DFT results

Compound  Symmetry  Case  measured  Functional  Remark  Result
Pt₄SiH₂  Cmmm, no. 65  -  -  PBEsol  -  magnetization M 0.00 μB/atom
Cs₂CrCl₆  Fm3̄m, no. 225  -  -  r2SCAN+U  the magnetic order is undecided  magnetization M 0.22 μB/atom
CdGa2O4  Fd-3m  temperature: 300  -  PET-OMAD, anharmonic (SCPH), static frequency at 300 K, on a structure that the potential relaxed and DFT didn't  -  static ω(Γ) of the lowest optical branch at T = 300 K (SCPH, MLIP) 123 cm⁻¹
MnAs₂  Pnnm, no. 58  -  -  PBE  -  E_f -0.19 eV per atom
PbSb2Te4  P-3m1  -  -  r2SCAN+rVV10  -  calculated band gap E_g 0.79 eV
double perovskite Ba₂ScTaO₆  -  temperature: 300, carriers: electrons, doping: 19  -  AMSET in r2SCAN with spin-orbit coupling  -  μ_e (AMSET, 300 K) 54 cm² V⁻¹ s⁻¹; Seebeck coefficient calculated with AMSET at 300 K and an electron concentration of 10¹⁹ cm⁻³ -276 uV/K
Li₄(BH₄)Cl₃  Cc, no. 9  -  -  r²SCAN  -  magnetization M 0.00 μB/atom
TcO₂F₃  P2₁/c, no. 14  -  -  HSE06  -  calculated band gap E_g 4.32 eV
BaB₂O₄  Pbcn, no. 60  -  -  r²SCAN  -  E_f -2.88 eV per atom
Pt₂BeGa₂Si  P4̄m2, no. 115  -  -  r²SCAN  -  magnetization M 0.00 μB/atom
InSn2F5  P-1  -  -  HSE06  -  calculated direct band gap 3.61 eV
MgCuAl  F4̄3m, no. 216  -  -  PBEsol  -  V/N 17.6 Å^3/atom
Cd₂SnSe₄  P4̄2m, no. 111  -  -  r²SCAN  -  clamped-ion permittivity ε_∞ computed with the r2SCAN functional 6.69
Nb₂B₂C  P6₃/mmc, no. 194  -  -  r2SCAN+rVV10  -  magnetization M 0.00 μB/atom
RbAu  P4₂/mmc, no. 131  -  RbAu (Pm-3m): volume 34.64 Å³/atom (diffraction)  r²SCAN  -  V/N 39.0 Å^3/atom
SrZrN₂  P6₃/mmc, no. 194  -  -  r2SCAN+rVV10  -  density 5.98 g/cc; energy relative to competing phases -101 meV per atom; cohesive energy (E_coh) 6.02 eV per atom